| compound | symmetry | system | functional | remark | result | measured |
|---|---|---|---|---|---|---|
| Ba₂O₆TiZr | No. 225 | at a pressure of 2.5 GPa | DFT-LDA | - | hole effective mass (harmonic mean over directions) 1.161 m_0 | - |
| BFe₃Ti₃ | No. 227 | - | DFT (PBE) | - | heat of formation -0.27 eV atom⁻¹ | - |
| C₃MoW₂ | No. 187 | +2% strain applied along the [112̄0] axis | DFT (PBEsol) | - | theoretical VBM–CBM gap 0.00 eV | - |
| GeO₄Si | No. 65 | +1% strain applied along the [010] axis | DFT-LDA | - | atomic volume 8.5 A^3/atom | - |
| C₅HfNb₄ | No. 166 | biaxially strained by +1.2% in the (0001) plane | DFT (PBE) | doubtful | density of electronic states g(E) within roughly 0.2 eV on either side of the Fermi level 0.247 states/eV per atom | - |
| orthorhombic GeS | No. 62 | - | MACE-MPA-0 (machine-learned potential) | doubtful: it includes the strain energy of another functional's geometry | ΔE relative to the B1 phase -63.50 meV atom⁻¹ | - |
| BCo₄Tb | No. 191 | - | DFT (PBE) | - | a-axis length 5.014 Å; lattice constant c 6.818 Å | a = 4.995 Å (CeCo4B type, 298 K) |
| C₂NbTa | No. 166 | at a pressure of 5 GPa | PET-OMat-S (machine-learned potential) | - | atomic volume 11.2 A^3/atom | - |
| GaN₄Ti₃ | No. 221 | using the ScTi₃N₄ cell parameters | DFT (PBEsol) | - | density of electronic states g(E) within roughly 0.2 eV on either side of the Fermi level 0.456 states/eV per atom | - |
| B1 AlN | - | (111) plane strained biaxially by +2%, remaining dimensions unchanged | DFT (PBE) | - | strain energy per atom 14.06 meV atom⁻¹; average in-plane normal stress (+ tensile, − compressive) 12.81 GPa | - |
| BiF₄In | No. 65 | - | SevenNet-l3i5 (machine-learned potential) | - | atomic volume 21.7 A^3/atom | - |
| Zn3S2Te | P3m1 | -2% biaxial strain in the (0001) plane | HSEsol | - | theoretical VBM–CBM gap 1.14 eV | - |
| bütschliite C₂CaK₂O₆ | - | - | DFT-LDA | - | theoretical direct band gap 4.243 eV | - |
| S₄SnTi | - | 2D sheet, using the ZrSnS₄ cell parameters | hybrid DFT (HSE06) | - | theoretical VBM–CBM gap 1.09 eV | - |
| GaSe | - | sheet | HSE06@PBE | - | theoretical VBM–CBM gap 2.96 eV | - |
| AsNY₂ | No. 156 | - | DFT-LDA | - | CBM effective mass 0.31 m_0 | - |
| ReS₆Sr₂V | No. 225 | - | DFT (PBEsol) | - | density 5.001 g/cc; mean distance to the closest neighbouring atom 2.511 Å; a-axis length 9.296 Å; average S-site bond length (2 nearest neighbors) 2.324 Å | - |
| AuCoIn₄ | No. 166 | biaxially strained by +2.4% in the (101̄0) plane | DFT (PBE) | - | density of electronic states g(E) within roughly 0.2 eV on either side of the Fermi level 0.628 states/eV per atom; strain energy per atom 8.095 meV atom⁻¹; average in-plane normal stress (+ tensile, − compressive) 2.359 GPa | - |
| CoGeIrSi | No. 31 | - | DFT-LDA | - | heat of formation -0.48 eV atom⁻¹ | - |
| FeNi₅ | No. 164 | at a pressure of 6 GPa | WC | - | theoretical VBM–CBM gap 0.00 eV | - |
| Pb2ZrTiO6 | R3m | - | B3LYP | - | theoretical direct band gap 4.330 eV | - |
| Cl₂GeI₂Pb | No. 166 | - | DFT-LDA | - | atomic volume 29.8 A^3/atom | - |
| simple cubic As | - | - | PW91 | doubtful | density of electronic states g(E) within roughly 0.2 eV on either side of the Fermi level 0.422 states/eV per atom | - |
| zinc blende CdTe | No. 216 | biaxially strained by +0.75% in the (001) plane | DFT (PBEsol) | - | theoretical VBM–CBM gap 0.59 eV | unstrained CdTe (F-43m): band gap = 1.44 eV (298 K) |
| Cl₂Sn | - | 2D sheet | DFT (PBEsol) | - | IP 6.60 eV | - |
| Ge₃Pd₈Si | No. 25 | at a pressure of 8 GPa | DFT-LDA | - | atomic volume 13.6 A^3/atom | - |
| Cd₂SeTe₂Zn | No. 44 | (100) plane strained biaxially by +3%, remaining dimensions unchanged | DFT (PBE) | doubtful: the gap is so narrow that the bands may be inverted | CBM effective mass 0.04 m_0 | - |
| CoNiGe2 | Pmm2 | on the lattice of CoNiSn2 | DFT (PBE) | - | mean distance to the closest neighbouring atom 2.592 Å; average Ge-site bond length (6 nearest neighbors) 2.642 Å | - |
| GeNbSi₇W₃ | No. 44 | - | DFT (PBE) | doubtful: it includes the strain energy of another functional's geometry | heat of formation -0.32 eV atom⁻¹ | - |
| MgO₆ReSr₂ | No. 225 | - | DFT (PBE) | - | heat of formation -2.46 eV atom⁻¹ | - |
| Hg₂SSe | No. 156 | - | Stillinger-Weber (force field) | - | elastic stiffness constant C44 19.16 GPa; ν_VRH 0.340; longitudinal sound velocity vl (polycrystalline) 3.313 km s⁻¹; transverse acoustic velocity vT in polycrystalline form 1.631 km s⁻¹; Debye characteristic temperature from elastic data 182.7 K | - |
| beta-Mn2V2O7 | C2/m | +1% biaxial strain in the (100) plane | B3LYP | - | theoretical VBM–CBM gap 1.75 eV | unstrained Mn2V2O7 (beta, monoclinic thortveitite-like, C2/m): band gap = 1.75 eV (powder, UV-vis diffuse reflectance) |